Computed values

Task: estimate the vdW-DF-C09 result for the Ag2SrSi2(100) surface (space group I4/mmm, no. 139) (6.6 Å slab) (remark: doubtful: it includes the strain energy of another functional's geometry).
Answer: specific surface energy 1.34 J/m²

Task: estimate the B3LYP result for CdRb2ICl3 (space group Immm, no. 71).
Answer: computed VBM–CBM gap 3.91 eV

Task: estimate the r²SCAN result for the (100) surface of AuCuSn8 (space group C222) (13.3 Å film).
Answer: WF 4.33 eV

Q: What does PBEsol give for the AlIn2P3(010) surface (space group Cc, no. 9) (18.2 Å slab)?
A: The mean nearest-neighbour (NN) spacing is 2.414 Å, the film thickness (nucleus to nucleus) is 16.82 Å and the shortest interatomic distance d_min is 2.327 Å.

Q: What does PBE give for the Cu5Ni2(11-20) surface (space group R-3m, no. 166) (5.1 Å slab)?
A: The average DOS within approximately ±0.2 eV of the Fermi level is 0.850 states/eV per atom, the spin polarisation near the Fermi level is -46.71 % and the largest atomic spin magnetic moment is 0.505 μ_B.

Task: estimate the SevenNet-0 (machine-learned potential) result for a neutral Ge vacancy (V_Ge) in Ge3N4 (space group I-43d, no. 220) (N-rich limit, 28-atom supercell).
Answer: formation energy 8.17 eV

Q: What does PBE give for 2H-AlAgO2?
A: The computed VBM–CBM gap is 1.61 eV.
Experiment gives AlAgO2 (Pna21) a band gap of 2.8 eV (powder).

Q: What does r²SCAN give for the CdSb(010) surface (space group Pbca, no. 61) (4.1 Å slab)?
A: The electron affinity (EA) is 3.52 eV.

Task: estimate the PET-OMAD-S (machine-learned potential) result for Ga3Al2AsSb4 (space group Cm).
Answer: formation energy from the elements -0.15 eV atom⁻¹

Q: What does PBE give for the (11-20) surface of GaAlO3 (space group R3c) (4.9 Å film)?
A: The E_vac − E_VBM is 6.79 eV.

Q: What does HSE06@PBE give for a P dopant on a N site (P_N) in a sheet of ZrNBr (sublattice concentration 1/8)?
A: The computed largest energy gap near the Fermi level is 2.418 eV and the computed energy separation between the highest filled and lowest empty states is 2.418 eV.

Q: What does LDA give for a Ga dopant on an Ir site (Ga_Ir) in IrCdSr3O6 (space group R-3c, no. 167) (sublattice concentration 1/4) (remark: doubtful)?
A: The average DOS within approximately ±0.4 eV of the Fermi level is 0.315 states/eV per atom, the spin polarisation near the Fermi level is -37.48 % and the total spin moment per cell is 3.794 μ_B.

Task: estimate the PBE result for a neutral Sc vacancy (V_Sc) in rock-salt ScN (Sc-rich limit, 32-atom supercell).
Answer: formation energy 9.10 eV

Q: What does PBEsol give for a two-dimensional crystal of PtSe2?
A: The E_vac − E_VBM is 5.73 eV.

Task: estimate the PBE result for the (100) surface of Ga5PAs2Sb2 (space group Imm2) (6.3 Å film).
Answer: mean nearest-neighbour (NN) spacing 2.484 Å, film thickness (nucleus to nucleus) 4.978 Å and shortest interatomic distance d_min 2.358 Å

Q: What does r²SCAN+D3(BJ) give for the (101) surface of CuO (space group P42/mmc) (5.0 Å film)?
A: The WF is 5.67 eV.
When CuO (C2/c) is measured, the work function is 5.34 eV (photoelectric threshold of semiconductor, surface possibly not fully clean).

Task: estimate the r²SCAN+D3(BJ)-ATM result for a two-dimensional crystal of ScSbTe3 (space group P2/m, no. 10) (3L).
Answer: electron affinity (EA) 4.85 eV

Q: What does LDA give for Zr2Ge2SeS (space group P4mm, no. 99) (remark: doubtful)?
A: The average DOS within approximately ±0.4 eV of the Fermi level is 0.199 states/eV per atom.

Q: What does LDA give for a P dopant on a Ge site (P_Ge) (next to 1 Si and 3 Sn) in Sn2SiGe3 (space group P3m1, no. 156) (sublattice concentration 1/12)?
A: The average DOS within approximately ±0.4 eV of the Fermi level is 0.144 states/eV per atom.

Q: What does PBE+D3(BJ) give for a two-dimensional crystal of WNbTe4 (space group Cm, no. 8) (4L)?
A: The mean nearest-neighbour (NN) spacing is 2.732 Å, the vertical height h between the lowest and highest atoms is 23.95 Å and the mean layer spacing is 6.707 Å.

Q: What does PET-OMat-S (machine-learned potential) give for InGdN2 (space group R-3m, no. 166)?
A: The c44 is 55.28 GPa, the Hill-averaged Poisson ratio is 0.301, the longitudinal acoustic velocity (polycrystalline average) is 5.059 km/s, the polycrystalline shear wave velocity is 2.699 km/s and the Debye temperature from elastic wave velocities is 370.2 K.

Q: What does r²SCAN give for thiospinel CuCo2S4?
A: The atomic volume is 15.0 Å³/atom.
Experimentally, it has a volume of 15.14 Å³/atom (diffraction).

Q: What does SCAN give for CrCuS2 (space group R3m, no. 160)?
A: The total magnetic moment per atom is 0.75 μB per atom.

Task: estimate the PBEsol result for the In3P2Sb(100) surface (space group I-4m2, no. 119) (6.6 Å slab).
Answer: electron affinity (EA) 4.54 eV